Simulation summary

* Ti3InN (space group Pm-3m, no. 221), +2% biaxial strain in the (001) plane, other dimensions held: r2SCAN mean distance to the nearest neighbour 2.290 Å, shortest distance from Ti to its first shell of neighbours 2.094 Å, longest distance from Ti to its first shell of neighbours 2.136 Å
* RhCo3Al4 (space group P4/mmm): MACE-MPA-0 (machine-learned potential) volume 12.1 Å³/atom
* TaPd6Sb (space group P4/mmm): HSE12s bulk modulus 181 GPa
* Zr4C3O (space group R-3m, no. 166): vdW-DF-C09 density of states within about 0.2 eV of the Fermi level 0.337 states/eV per atom
* LaMnAl6 (space group P4/mmm, no. 123), spins alternating (110) planes: MS-B86bl (remark: doubtful: it includes the strain energy of another functional's geometry) energy relative to the ferromagnetic start 129.0 meV per Mn atom
* hexagonal cesium nickel fluoride (space group P6_3/mmc, no. 194), spins ferromagnetic: PBEsol calculated band gap 1.31 eV
* Hf5Al2N3 (space group R-3m), +1% uniaxial strain along [11-20]: SOGGA density of states within about 0.2 eV of the Fermi level 0.333 states/eV per atom
* NiPt3O8 (space group P-3m1, no. 164): r2SCAN+rVV10 hole mass (harmonic mean over directions) 2.317 m_e
* MoCo3 (space group P-6m2, no. 187): rVV10 net magnetic moment 0.99 μB/atom
* TiNb2AlC2 (space group P6_3/mmc, no. 194): HISS volume 12.8 Å³/atom
* TiWInC (space group P6_3mc, no. 186): PBEsol volume 14.3 Å³/atom
* CoInSn (space group F-43m, no. 216): PBEsol (remark: without LO-TO splitting) highest zone-center phonon frequency 189 cm-1
* Sc3IrCu2Al3 (space group P-62m, no. 189): vdW-DF (remark: doubtful: it includes the strain energy of another functional's geometry) formation energy -0.63 eV/atom
* CuAu6Al (space group P4/mmm): MACE-MPA-0 (machine-learned potential) elastic constant C44 25.85 GPa, highest zone-centre vibration of the computed cell 164.3 cm⁻¹, Poisson's ratio (Hill average) 0.424, longitudinal speed of sound in a polycrystal 3.157 km/s, transverse speed of sound in a polycrystal 1.147 km/s, elastic Debye temperature 150.9 K
* V3Ru2 (space group P4/mmm, no. 123), +2% biaxial strain in the (110) plane: SevenNet-0 (machine-learned potential) volume 13.8 Å³/atom
* TiCo6Ge6 (space group P6/mmm): TPSS density of states within about 0.4 eV of the Fermi level 0.716 states/eV per atom
* Pt9LiAg2 (space group P-3m1, no. 164), +1.6% biaxial strain in the (0001) plane, other dimensions held: SevenNet-0 (machine-learned potential) energy relative to the unstrained cell 9.303 meV/atom, mean in-plane stress, positive in tension 5.654 GPa
* Au2HgSiS3Se (space group Cm, no. 8): TM formation energy -0.18 eV/atom
* Sc2IrCu (space group Fm-3m, no. 225): r2SCAN+SOC volume 16.7 Å³/atom
* Ge2H4O2SSe (space group Pc, no. 7), at 1 GPa: rVV10 hole mass (harmonic mean over directions) 0.994 m_e
* MnCo5Al6 (space group Cmmm, no. 65): PET-OMat-S (machine-learned potential) (remark: without LO-TO splitting) highest zone-center phonon frequency 382 cm-1
* Li4Eu4GaSn3 (space group P63mc): PBE+U volume 27.2 Å³/atom
* UV2 (space group Fd-3m, no. 227), +1.5% uniaxial strain along [001]: PBEsol (remark: without LO-TO splitting) highest zone-center phonon frequency 344 cm-1
* Hf5Zn (space group P4/mmm, no. 123): PBEsol volume 20.2 Å³/atom
* L12 LuGa3: HSE06 volume 18.5 Å³/atom; vs observed: volume 18.11 Å³/atom (diffraction)
* UAl2 (space group Fd-3m), +3% uniaxial strain along [001], other dimensions held: PBEsol net magnetic moment 0.82 μB/atom
* MnP-type molybdenum monoarsenide (space group Pnma, no. 62), +1% biaxial strain in the (001) plane: HSE06 density of states within about 0.2 eV of the Fermi level 0.362 states/eV per atom, energy relative to the unstrained cell 2.818 meV/atom, mean in-plane stress, positive in tension 2.708 GPa
* Sc4GeSe3 (space group Cmmm, no. 65): r2SCAN lattice constant a 7.777 Å, lattice constant b 10.97 Å, lattice constant c 3.867 Å, density 4.925 g/cm³, mean distance to the nearest neighbour 2.700 Å
* Ru2B3 (space group P6_3/mmc, no. 194): HSE06 calculated band gap 0.00 eV
* InGaBi2 (space group Pmm2): OFR2 density of states within about 0.2 eV of the Fermi level 0.447 states/eV per atom, mean Fermi velocity 9.508 10⁵ m/s
* sodium chloride (space group R3m, no. 160), +3% biaxial strain in the (11-20) plane, other dimensions held: r2SCAN mean electron effective mass 0.50 m_e
* ZrTaSnS6 (space group Cm, no. 8): r2SCAN+rVV10 volume 22.0 Å³/atom